Simulation summary

Task: estimate the HSE06, on the structure from r2SCAN, of the electrons alone, at long wavelengths result for NaLiUO4 (Pnma).
Answer: refractive index in HSE06 1.906 and birefringence in HSE06 0.222

Task: estimate the HSE06 result for calcium zirconium borate (CaZr(BO3)2) (R-3).
Answer: computed least direct gap 6.29 eV

Q: What does r²SCAN give for AgWO3(OH)·H2O (P21)?
A: The density is 5.91 g/cm³, the energy above competing phases is 26 meV/atom and the cohesive energy is 4.61 eV/atom.

Q: What does r2SCAN, of the electrons alone give for Na2CeSe3 (Cmmm)?
A: The birefringence is 0.610 and the refractive index is 2.593.

Task: estimate the PBEsol result for Li3Sc(BO3)2 (C2) (remark: without LO-TO splitting).
Answer: top optical phonon 1230 cm-1

Task: estimate the rev-vdW-DF2 result for potassium trifluorostannate(II) (KSnF3) (R3c).
Answer: volume 19.4 Å³/atom
Experiment gives KSnF3 (P-1) a volume of 19.00 Å³/atom (293 K, diffraction).

Q: What does r2SCANh give for PdGaO2 (R-3m)?
A: The net moment is 0.00 μB/atom.

Q: What does r²SCAN give for BaRhCd2F (I4/mmm) (wavelength: 633, thickness: 10)?
A: The chroma C* is 11, the share of sunlight that a flat surface absorbs is 50 %, the transmittance of daylight through a film 10 nm thick is 42 %, the width of the hyperbolic range of photon energy is 0.49 eV and the contrast of the reflectance between polarisations at 633 nm is 29 points.